Simulation summary

Crystal & Space group & System & Theory & Remark & Volume [Å³ per atom] & measured \\
\hline
NaLiBi2O6 & R3 & - & WC & - & 14 & - \\
TiNbSi2 & Immm & -1.2% uniaxial strain along [010] & PET-MAD-S 1.6 (machine-learned potential) & - & 15 & - \\
VWCr2N2 & P4mm & - & PBE & doubtful & 10 & - \\
Sn3CdO4 & Cm & - & rev-vdW-DF2 & - & 17 & - \\
ScLuTa2O8 & P2 & +1.5% uniaxial strain along [001] & PBE & - & 12 & - \\
TaVO5 & P21/m & -3% biaxial strain in the (010) plane & PET-OMat-S (machine-learned potential) & - & 13 & unstrained TaVO5 (Pnma): volume 16.19 Å³/atom (diffraction) \\
SnSi7C4 & P3m1 & - & GFN1-xTB (tight binding) & - & 14 & - \\
InGe & F-43m & at 4 GPa & r2SCAN & - & 27 & - \\